Simulation summary

Formula; Space group; Method; Remark; Result; expt.
CsCo2AsTe; I4mm; DFT (r2SCAN); -; "maximum magnetic moment on an individual atom 1.94 μB; spontaneous magnetization 0.00 T; abs((N_↑ − N_↓)/(N_↑ + N_↓)) at EF 0.0 %; energy of the lowest non-ferromagnetic order relative to the ferromagnetic state -9 meV per magnetic atom"; -
α-CrO(OH); R3m; r2SCAN+U; -; "maximum magnetic moment on an individual atom 2.42 μB; spontaneous magnetization 0.00 T; energy of the lowest non-ferromagnetic order relative to the ferromagnetic state -1 meV per magnetic atom"; -
Fe2TiO5; Cc; r2SCAN+rVV10; -; "maximum magnetic moment on an individual atom 3.81 μB; spontaneous magnetization 0.00 T; energy of the lowest non-ferromagnetic order relative to the ferromagnetic state -225 meV per magnetic atom"; -
YH; P4/mmm; DFT-PBE; -; "maximum magnetic moment on an individual atom 0.27 μB; spontaneous magnetization 0.06 T; abs((N_↑ − N_↓)/(N_↑ + N_↓)) at EF 12 %; energy of the lowest non-ferromagnetic order relative to the ferromagnetic state 1.2 meV per magnetic atom"; -
Ce6CoBi2; P2_1/c; DFT (r2SCAN); -; "maximum magnetic moment on an individual atom 1.28 μB; spontaneous magnetization 0.42 T; abs((N_↑ − N_↓)/(N_↑ + N_↓)) at EF 21 %; energy of the lowest non-ferromagnetic order relative to the ferromagnetic state 5 meV per magnetic atom"; -
Cu2IO6; C2/c; r2SCAN+rVV10; -; "maximum magnetic moment on an individual atom 0.64 μB; spontaneous magnetization 0.00 T; energy of the lowest non-ferromagnetic order relative to the ferromagnetic state -6.5 meV per magnetic atom"; -
CaMnO2; Pmmn; DFT-PBEsol; -; "maximum magnetic moment on an individual atom 4.00 μB; spontaneous magnetization 0.00 T; energy of the lowest non-ferromagnetic order relative to the ferromagnetic state -87 meV per magnetic atom"; -
Eu2H2(BH4)Br; Pmm2; DFT (r2SCAN); -; "maximum magnetic moment on an individual atom 6.73 μB; spontaneous magnetization 1.28 T; energy of the lowest non-ferromagnetic order relative to the ferromagnetic state 2 meV per magnetic atom"; -
Ca2CrRuO6; P2_1/c; DFT (r2SCAN); -; "maximum magnetic moment on an individual atom 2.23 μB; spontaneous magnetization 0.00 T; abs((N_↑ − N_↓)/(N_↑ + N_↓)) at EF 0.0 %; energy of the lowest non-ferromagnetic order relative to the ferromagnetic state -88 meV per magnetic atom"; -
MgCo2Sn; Fm-3m; DFT-PBE; -; "maximum magnetic moment on an individual atom 0.51 μB; spontaneous magnetization 0.00 T; abs((N_↑ − N_↓)/(N_↑ + N_↓)) at EF 0.0 %; energy of the lowest non-ferromagnetic order relative to the ferromagnetic state -13 meV per magnetic atom"; -
rock-salt FeH; -; DFT (r2SCAN); -; "maximum magnetic moment on an individual atom 2.48 μB; spontaneous magnetization 2.18 T; abs((N_↑ − N_↓)/(N_↑ + N_↓)) at EF 59 %; energy of the lowest non-ferromagnetic order relative to the ferromagnetic state 74 meV per magnetic atom"; "FeH (P63/mmc): ordered moment 2.2 μB (powder, for Fe); FeH (ε' (double hcp), P63/mmc): saturation moment per atom 1.1 μB (0 K, approximate, x about 1)"
MnCoPt2; I-4m2; r2SCAN+rVV10; -; "maximum magnetic moment on an individual atom 3.91 μB; spontaneous magnetization 0.47 T; abs((N_↑ − N_↓)/(N_↑ + N_↓)) at EF 39 %; energy of the lowest non-ferromagnetic order relative to the ferromagnetic state -139 meV per magnetic atom"; -
CsAgFeF6; P4_1; r2SCAN+rVV10; -; "maximum magnetic moment on an individual atom 3.90 μB; spontaneous magnetization 0.00 T; energy of the lowest non-ferromagnetic order relative to the ferromagnetic state -27 meV per magnetic atom"; -
Pb2ScRuO6; C2/m; DFT (r2SCAN); -; "maximum magnetic moment on an individual atom 1.47 μB; spontaneous magnetization 0.00 T; energy of the lowest non-ferromagnetic order relative to the ferromagnetic state -75.9 meV per magnetic atom"; -
GdScVB6; Pmma; DFT-PBE; -; "maximum magnetic moment on an individual atom 6.89 μB; spontaneous magnetization 0.00 T; abs((N_↑ − N_↓)/(N_↑ + N_↓)) at EF 0.0 %; energy of the lowest non-ferromagnetic order relative to the ferromagnetic state -5 meV per magnetic atom"; -
L10 MnIr; P4/mmm; DFT (r2SCAN); -; "maximum magnetic moment on an individual atom 3.42 μB; spontaneous magnetization 0.00 T; abs((N_↑ − N_↓)/(N_↑ + N_↓)) at EF 0.0 %; energy of the lowest non-ferromagnetic order relative to the ferromagnetic state -184.6 meV per magnetic atom"; -
Y4MgP3; P6_3/mmc; DFT (r2SCAN); -; "maximum magnetic moment on an individual atom 0.12 μB; spontaneous magnetization 0.05 T; abs((N_↑ − N_↓)/(N_↑ + N_↓)) at EF 24 %"; -
CuUBr4; C2/m; r2SCAN+rVV10; -; "maximum magnetic moment on an individual atom 2.78 μB; spontaneous magnetization 0.00 T"; -
manganite (MnO(OH)); -; r2SCAN+U; -; "maximum magnetic moment on an individual atom 3.33 μB; spontaneous magnetization 0.00 T; energy of the lowest non-ferromagnetic order relative to the ferromagnetic state -37 meV per magnetic atom"; -
monoclinic LiFeBO3; -; r2SCAN+U; the magnetic order is undecided; "maximum magnetic moment on an individual atom 3.34 μB; spontaneous magnetization 0.79 T"; -
Rb3VF5; P6_3/mcm; r2SCAN+U; -; "maximum magnetic moment on an individual atom 2.28 μB; spontaneous magnetization 0.00 T; energy of the lowest non-ferromagnetic order relative to the ferromagnetic state -12 meV per magnetic atom"; -
MnV2Te3; P-3m1; DFT (r2SCAN); -; "maximum magnetic moment on an individual atom 4.50 μB; spontaneous magnetization 0.00 T; energy of the lowest non-ferromagnetic order relative to the ferromagnetic state -30.7 meV per magnetic atom"; -
LiCrS2; P6_3mc; DFT-PBE; -; "maximum magnetic moment on an individual atom 2.56 μB; spontaneous magnetization 0.00 T; energy of the lowest non-ferromagnetic order relative to the ferromagnetic state -32 meV per magnetic atom"; LiCrS2 (P-3m1): ordered moment 2.26 μB (powder, for Cr, neutron diffraction)
V2F7; C2/c; r2SCAN+U; -; "maximum magnetic moment on an individual atom 1.52 μB; spontaneous magnetization 0.00 T; energy of the lowest non-ferromagnetic order relative to the ferromagnetic state -1.2 meV per magnetic atom"; -
Li5Fe3F12; P1; r2SCAN+U; the magnetic order is undecided; "maximum magnetic moment on an individual atom 4.04 μB; spontaneous magnetization 0.28 T; energy of the lowest non-ferromagnetic order relative to the ferromagnetic state -20 meV per magnetic atom"; -
Eu2Ge; Pnma; DFT-PBE; -; "maximum magnetic moment on an individual atom 6.84 μB; spontaneous magnetization 1.82 T; abs((N_↑ − N_↓)/(N_↑ + N_↓)) at EF 99 %; energy of the lowest non-ferromagnetic order relative to the ferromagnetic state 23 meV per magnetic atom"; -
Tl2MoCl6; I4/mmm; r2SCAN+U+rVV10; -; "maximum magnetic moment on an individual atom 1.42 μB; spontaneous magnetization 0.00 T; energy of the lowest non-ferromagnetic order relative to the ferromagnetic state -5 meV per magnetic atom"; -
W2Co2NiSi; Cmcm; DFT (r2SCAN); -; "maximum magnetic moment on an individual atom 1.36 μB; spontaneous magnetization 0.48 T; abs((N_↑ − N_↓)/(N_↑ + N_↓)) at EF 4 %; energy of the lowest non-ferromagnetic order relative to the ferromagnetic state 12.4 meV per magnetic atom"; -
UTa4Si3; I4/mcm; DFT-PBE; -; "maximum magnetic moment on an individual atom 0.45 μB; spontaneous magnetization 0.05 T; abs((N_↑ − N_↓)/(N_↑ + N_↓)) at EF 35 %; energy of the lowest non-ferromagnetic order relative to the ferromagnetic state 2 meV per magnetic atom"; -
Fe3(HPO4)2(OH)5·H2O; P1; r2SCAN+rVV10; -; "maximum magnetic moment on an individual atom 3.92 μB; spontaneous magnetization 0.23 T; energy of the lowest non-ferromagnetic order relative to the ferromagnetic state -111 meV per magnetic atom"; -
CaGdBi; P6_3/mmc; DFT-PBE; -; "maximum magnetic moment on an individual atom 7.36 μB; spontaneous magnetization 0.00 T; abs((N_↑ − N_↓)/(N_↑ + N_↓)) at EF 0.0 %; energy of the lowest non-ferromagnetic order relative to the ferromagnetic state -16 meV per magnetic atom"; -
CeU2O6; P3m1; r2SCAN+U; -; "maximum magnetic moment on an individual atom 1.65 μB; spontaneous magnetization 0.00 T; energy of the lowest non-ferromagnetic order relative to the ferromagnetic state -1.1 meV per magnetic atom"; -